## CaMg2As2 (space group P-3m1), +0.8% biaxial strain in the (0001) plane
GW (G0W0@PBE) results
calculated minimum vertical band gap: 2.205 eV

## epsilon-InSe (space group P-6m2), -3% biaxial strain in the (0001) plane
PBE+D4 results
calculated minimum vertical band gap: 0.818 eV
measured: unstrained InSe (P-6m2): band gap = 1.31 eV (4 K, near-band-edge photoluminescence peak)

## tetragonal TiBaO3
HSE results
calculated minimum vertical band gap: 3.577 eV
measured: smallest direct gap = 3.05 eV (tetragonal, single crystal, 298 K, from k^2 extrapolation, optical absorption edge)

## Al2Ga4SbAs5 (space group P3m1)
PBE0 results
calculated minimum vertical band gap: 1.234 eV

## Ge2N2O (space group Cmc21), -1.2% uniaxial strain along [001]
GGA-PBEsol results
calculated minimum vertical band gap: 2.756 eV

## PbBr2, ultrathin sheet, +2.4% biaxial strain in its plane
HSE06@PBE results
calculated minimum vertical band gap: 4.041 eV

## Mg4S2SeTe (space group P3m1)
GW (G0W0@PBE) results
calculated minimum vertical band gap: 2.623 eV

## Ti2CaBaO6 (space group P4/mmm), at 8 GPa
HSE results
calculated minimum vertical band gap: 3.670 eV

## La2CaS4 (space group I-42d), +2% biaxial strain in the (001) plane, other dimensions held
vdW-DF2 results
calculated minimum vertical band gap: 2.293 eV
measured: unstrained La2CaS4 (Th3P4 type, I-43d): band gap = 2.7 eV (powder)

## ScInS3 (space group Cm)
GGA-PBEsol results
calculated minimum vertical band gap: 1.041 eV

## LiNaSe2 (space group P6_3/mmc)
GGA-PBEsol results
calculated minimum vertical band gap: 0.482 eV

## Li3CsS2 (space group P-3m1), +2% biaxial strain in the (0001) plane
HSE06@PBE results
calculated minimum vertical band gap: 3.769 eV

## LiAsF6 (space group R-3), +1.12% shear strain between [11-20] and [1-100]
GGA-PBEsol results
calculated minimum vertical band gap: 5.015 eV

## In2AlGa3N6 (space group P31m), +3% uniaxial strain along [1-100]
HSE06@PBE results
calculated minimum vertical band gap: 2.253 eV

## Ge2SSe (space group P2_1/m), -1.5% uniaxial strain along [010]
HSE06@PBE results
calculated minimum vertical band gap: 1.543 eV
measured: unstrained Ge2SSe (alloy, Pnma): smallest direct gap = 1.38 eV (polarised absorption and photoreflectance)

## willemite-II Si3N4 (space group I-43d), -1% uniaxial strain along [111]
HSE06@PBE results
calculated minimum vertical band gap: 5.659 eV
measured: unstrained Si3N4 (cubic spinel, Fd-3m): band gap = 4.8 eV (powder, soft X-ray absorption and emission spectroscopy)

## GaAl3O6 (space group R-3), -1% biaxial strain in the (0001) plane
GGA-PBEsol results
calculated minimum vertical band gap: 4.864 eV
measured: GaAl3O6 (alloy, R-3c): band gap = 7.88 eV (film, XPS energy-loss onset)

## hexagonal GaN
DFT-LDA results
calculated minimum vertical band gap: 1.713 eV
measured: band gap = 3.39 eV (2H, 300 K)

## SrCaF4 (space group R-3m), +3% biaxial strain in the (0001) plane
GW (G0W0@PBE) results
calculated minimum vertical band gap: 10.27 eV

## Ge3Si7 (space group R3m), on the lattice of Sn3Si7
HSE results
calculated minimum vertical band gap: 1.198 eV

## HfSSe (space group P3m1), +2.25% shear strain between [1-100] and [0001]
GW (G0W0@PBE) results
calculated minimum vertical band gap: 2.348 eV

## zinc-blende SiGe (space group F-43m), at 1 GPa
GW (G0W0@PBEsol) results
calculated minimum vertical band gap: 2.962 eV

## Al4PSbAs2 (space group I-4), +1.6% biaxial strain in the (001) plane
PBE0 results
calculated minimum vertical band gap: 2.321 eV

## RbBr (space group Fm-3m), on the lattice of KBr
PBE+D3 results
calculated minimum vertical band gap: 4.728 eV
measured: unstrained RbBr (Fm-3m): band gap = 7.7 eV (single crystal)

## Hf2LaKO6 (space group Pmm2)
GGA-PBE results
calculated minimum vertical band gap: 3.792 eV

## cubic vacancy-ordered double perovskite SnRb2I6
HSE06@PBE results
calculated minimum vertical band gap: 0.825 eV

## ZrO2 (space group Pca2_1), +2.25% uniaxial strain along [001]
GLLB-SC results
calculated minimum vertical band gap: 6.976 eV
measured: unstrained ZrO2 (monoclinic, P21/c): smallest direct gap = 5.3 eV (electron energy loss spectroscopy)

## B2AsSb (space group P-4m2), -2% biaxial strain in the (001) plane
HSE results
calculated minimum vertical band gap: 1.680 eV

## Mo2Ta2O11 (space group R-3m)
HSE03 results
calculated minimum vertical band gap: 3.749 eV

## TiRuO3 (space group R3c), at 2.5 GPa
GGA-PBEsol results
calculated minimum vertical band gap: 0.324 eV

## ScInN2 (space group P4/mmm), +3% uniaxial strain along [001]
GW (G0W0@PBE) results
calculated minimum vertical band gap: 1.357 eV

## WMoSe3Te (space group P3m1), +0.8% biaxial strain in the (0001) plane
rev-vdW-DF2 results
calculated minimum vertical band gap: 0.813 eV